{"formula": "MoSTe", "sg": "R3m", "xc": "LDA", "calculated E_gap [eV]": 0.35}
{"formula": "TaGa2Al", "sg": "I-4m2, No. 119", "xc": "PBE", "calculated E_gap [eV]": 0.00}
{"formula": "Heusler MnFe2Si", "xc": "LDA", "calculated E_gap [eV]": 0.00}
{"formula": "wurtzite CdSe", "sg": "P63mc", "case": "(11-20) surface, 4.3 Å film", "xc": "HSE06@PBE", "calculated E_gap [eV]": 2.95, "measured": "bulk CdSe (hexagonal, P63mc): band gap = 1.7 eV"}
{"formula": "MoSSe", "sg": "Cm, No. 8", "xc": "HSE06@PBE", "calculated E_gap [eV]": 1.19, "measured": "MoSSe (P3m1): band gap = 1.96 eV (film, 1 layer, 13 K, scanning tunnelling spectroscopy)"}
{"formula": "NbC", "sg": "I4/mmm", "xc": "rev-vdW-DF2", "calculated E_gap [eV]": 0.00, "measured": "NbC (NaCl type, Fm-3m): band gap = 0 eV (a metal, no gap)"}
{"formula": "wurtzite SnC", "case": "(11-20) facet, d_slab = 5.3 Å, hydrogen termination", "xc": "HSE06@PBE", "calculated E_gap [eV]": 3.83}
{"formula": "RuCoGeSi", "sg": "P21", "case": "(001) surface, 4.7 Å film", "xc": "PBEsol", "calculated E_gap [eV]": 0.00}
{"formula": "MnCo2", "sg": "P-3m1, No. 164", "case": "(0001) facet, 5.9 Å thick film", "xc": "LDA", "remark": "doubtful", "calculated E_gap [eV]": 0.00}
{"formula": "alpha-WO3", "sg": "P4/nmm, No. 129", "xc": "HSE06@PBE", "calculated E_gap [eV]": 2.18, "measured": "WO3 (phase not stated): band gap = 2.8 eV (indirect, approximate)"}
{"formula": "Sr3Zr2Nb2O12", "sg": "R-3m", "xc": "PBE0", "calculated E_gap [eV]": 4.32}
{"formula": "ZnSiN2", "sg": "P3m1", "case": "(11-20) surface, 6.2 Å film", "xc": "PBE", "calculated E_gap [eV]": 1.26}
{"formula": "rock-salt AlN", "xc": "GW (G₀W₀@PBE)", "calculated E_gap [eV]": 6.26, "measured": "AlN (2H, P63mc): band gap = 6.2 eV (direct)"}
{"formula": "HfZr2N3", "sg": "I4/mmm, No. 139", "case": "(001) facet, 13.8 Å thick film", "xc": "PBEsol", "calculated E_gap [eV]": 0.00}
{"formula": "Mg2CdZnO4", "sg": "P3m1", "xc": "HSE06@PBE", "calculated E_gap [eV]": 2.13}
{"formula": "Cs2Zn2Cl3Br3", "sg": "P-6m2, No. 187", "xc": "PBE0", "calculated E_gap [eV]": 5.53}
{"formula": "thortveitite-type In2Ge2O7", "case": "(110) facet, 5.3 Å thick film", "xc": "PBE", "calculated E_gap [eV]": 1.56, "measured": "bulk In2Ge2O7 (C2/m): band gap = 4.43 eV"}
{"formula": "AgInTe2", "sg": "R-3m, No. 166", "case": "(11-20) facet, 6.3 Å thick film", "xc": "r2SCAN", "calculated E_gap [eV]": 0.00, "measured": "bulk AgInTe2 (I-42d): band gap = 1.04 eV"}
{"formula": "Zr2HfTiO8", "sg": "P1, No. 1", "xc": "r2SCAN", "calculated E_gap [eV]": 3.60}
{"formula": "In2PSb", "sg": "R3m, No. 160", "case": "(11-20) facet, 8.8 Å thick film", "xc": "PBE", "calculated E_gap [eV]": 1.02}
{"formula": "wurtzite GaN", "sg": "P63mc", "xc": "HSE06", "calculated E_gap [eV]": 2.94, "measured": "band gap = 3.34 eV"}
{"formula": "TiW3Cu4", "sg": "I4mm", "xc": "PBE", "calculated E_gap [eV]": 0.00}
{"formula": "BaCl2", "case": "slab cut parallel to the (001) plane, film thickness ~9 Å", "xc": "LDA", "calculated E_gap [eV]": 5.14}
{"formula": "hexagonal diamond Si", "sg": "P63/mmc", "xc": "HSE06@PBE", "calculated E_gap [eV]": 0.96, "measured": "optical gap = 1.2 eV (4H, single crystal)"}
{"formula": "rhombohedral Sb2Se3", "sg": "R-3m", "case": "sheet, 1 layer", "xc": "revPBE", "calculated E_gap [eV]": 0.65, "measured": "bulk Sb2Se3 (orthorhombic, Pnma): band gap = 1.2 eV"}
{"formula": "Si3CGe2", "sg": "P3m1, No. 156", "case": "(11-20) facet, 3.6 Å thick film", "xc": "LDA", "calculated E_gap [eV]": 0.53}
{"formula": "SnS2", "sg": "I-42d, No. 122", "xc": "HSE06@PBE", "calculated E_gap [eV]": 2.85, "measured": "SnS2 (P-3m1): band gap = 2.2 eV (n-type)"}
{"formula": "In2GaAlO6", "sg": "R-3, No. 148", "case": "(11-20) facet, 5.3 Å thick film", "xc": "PBEsol", "calculated E_gap [eV]": 1.54}
{"formula": "Cd2SSe", "sg": "P3m1", "xc": "HSE06@PBE", "calculated E_gap [eV]": 1.47}
{"formula": "Nb2CN", "sg": "R-3m", "xc": "r2SCAN", "calculated E_gap [eV]": 0.00}
{"formula": "PbO", "sg": "P4/nmm", "case": "sheet, 4 layers", "xc": "HSE06@PBE", "calculated E_gap [eV]": 2.28, "measured": "bulk PbO (α, P4/nmm): band gap = 1.96 eV (direct)"}
{"formula": "AgBF4", "sg": "Cmcm", "xc": "r2SCAN", "calculated E_gap [eV]": 3.68}